Crystal & observed & Functional & Computed band gap [eV] \\
\hline
aluminum antimonide & band gap = 1.6 eV & revPBE0 & 2.46 \\